Formula	Space group	experimental value	Functional	Result
Bi3CuTe4Br2	P31m, #157	-	r2SCAN+rVV10	volume 34.1 Å^3/atom
EuTh2As2	Pnma, #62	-	r2SCAN meta-GGA	ρ 9.03 g cm⁻³; E_hull (compound itself excluded from the hull) 200 meV per atom; cohesive energy 5.09 eV/atom; electronic DOS g(E_F) 0.70 per eV per atom
As2Se3 (arsenic selenide)	C2, #5	As2Se3 (P21/c): volume 25.93 Å³/atom (diffraction)	rev-vdW-DF2	volume 25.8 Å^3/atom
ScFeRhGe	F-43m	-	r2SCAN meta-GGA	computed band gap 0.00 eV
Ca3La2Ta2N6	I4/mmm	-	r2SCAN meta-GGA	volume 19.1 Å^3/atom
Zn2MoO4	Imm2, #44	-	r2SCAN+D4	ΔH_f -1.83 eV/atom
Cs2Np2O7	I4/mmm, #139	-	r2SCAN meta-GGA	largest atomic magnetic moment 1.00 μB; μ_0M 0.00 T; ferromagnetic stabilization energy relative to the lowest competing magnetic order -25.1 meV per magnetic atom
IrBi2	P-31m, #162	-	r2SCAN meta-GGA	bulk modulus 98 GPa